Simulation summary

With r2SCAN+rVV10, we obtain for hexagonal ThAgKCl$_{6}$ [P$\bar{6}$, No. 174] a V/N of 24.5 Å³ per atom. With r2SCAN+rVV10, we obtain for rhombohedral Y$_{2}$CAt$_{2}$ [R$\bar{3}$m, No. 166] a V/N of 28.3 Å³ per atom. With r2SCAN+rVV10, we obtain for cubic IrRhLa$_{2}$ [Fm$\bar{3}$m, No. 225] (non-spin-polarized) a V/N of 22.6 Å³ per atom. With r2SCAN+rVV10, we obtain for rhombohedral bismuth(III) iodide [R$\bar{3}$, No. 148] a V/N of 42.9 Å³ per atom. Experiment gives it a volume of 42.23 Å³/atom (diffraction). With r2SCAN+rVV10, we obtain for monoclinic Cd$_{3}$HgLi$_{8}$Cl$_{16}$ [Pm, No. 6] a V/N of 20.7 Å³ per atom. With PBEsol, we obtain for grossite monocalcium dialuminate a V/N of 12.4 Å³ per atom. Experimentally, it has a volume of 12.42 Å³/atom (295 K, diffraction). With r2SCAN+rVV10, we obtain for SrTl2Al2 [I4/mmm] a V/N of 26.1 Å³ per atom. Calculations on the potassium barium tin telluride K$_{2}$BaSnTe$_{4}$ [I$\bar{4}$2m, No. 121] with r2SCAN+rVV10 yield a V/N of 36.8 Å³ per atom. With r2SCAN+rVV10, we obtain for fergusonite lanthanum orthoniobate [C2/c, No. 15] a V/N of 13.8 Å³ per atom. When LaNbO4 (C2/c) is measured, the volume is 13.95 Å³/atom (diffraction). With r2SCAN, we obtain for trigonal Sn$_{2}$Zr$_{3}$C$_{2}$ [P$\bar{3}$m1, No. 164] a V/N of 17.9 Å³ per atom. With r2SCAN+rVV10, we obtain for CaPt [Pm-3m] a V/N of 20.4 Å³ per atom. Calculations on orthorhombic zinc antimonite [Pbcn, No. 60] with r2SCAN+D4 yield a V/N of 15.3 Å³ per atom. In experiments on ZnSb2O4 (P42/mbc), the volume is 15.28 Å³/atom (diffraction). With r2SCAN, we obtain for RbAcTiO4 [P212121] a V/N of 16.8 Å³ per atom. With r2SCAN, we obtain for orthorhombic BiLa$_{3}$O$_{4}$Se$_{3}$ [Amm2, No. 38] a V/N of 20.8 Å³ per atom. Calculations on tetragonal PtCs [P4/mmm, No. 123] (non-spin-polarized) with PBE yield a V/N of 39.0 Å³ per atom. Calculations on hexagonal BiLaCl$_{6}$ [P$\bar{6}$, No. 174] with r2SCAN+rVV10 yield a V/N of 25.6 Å³ per atom.